Simulation summary

Formula; Space group; Case; measured; Functional; Remark; Result
wurtzite BAs; P63mc; start: r²SCAN; BAs (zinc blende, F-43m): smallest direct gap 4.12 eV (300 K, spectroscopic ellipsometry); G0W0 from r²SCAN; -; "least direct gap by G0W0 from r2SCAN 3.15 eV; excess of the least direct gap over the band gap by G0W0 from r2SCAN 1.15 eV"
rhombohedral CuTe; #166; -; CuTe (Pmmn): density 7.1 g/cm³; r²SCAN+D4; -; "density 6.58 g/cm³; energy above competing phases 56 meV/atom; states at Fermi level 0.58 per eV per atom"
La3BiO6; R-3; -; -; HSEsol; -; net magnetic moment 0.00 μB/atom
monoclinic Zn7MnV16O48(001) slab; #12; -; -; r2SCAN; -; surface energy 0.67 J/m2
cubic Pd6InSnB; #216; -; -; r2SCAN; -; net magnetic moment 0.00 μB/atom
SiB2S; I-42d; -; -; r2SCAN; -; net magnetic moment 0.00 μB/atom
Ni7Pt4; P-1; -; -; r2SCAN; -; bulk modulus 213 GPa
rhombohedral TlInSeS; #160; -; -; HSE06; -; calculated band gap 0.83 eV
Pd2AlO6; P42/mnm; -; -; r2SCAN; -; "density 6.19 g/cm³; energy above competing phases 63 meV/atom; cohesive energy 4.36 eV/atom; states at Fermi level 0.29 per eV per atom"
triclinic Cs6TlPb5Br18(10-2) slab; #2; -; -; r²SCAN+rVV10; perhaps lowered by a distortion; surface energy 0.27 J/m2
tetragonal Ti7Al13(115) slab; #123; -; -; r2SCAN; -; surface energy 1.39 J/m2
tetragonal SrCu2Al2; #139; -; -; r2SCAN; -; "density 4.67 g/cm³; energy above competing phases 69 meV/atom; cohesive energy 3.60 eV/atom; states at Fermi level 0.49 per eV per atom"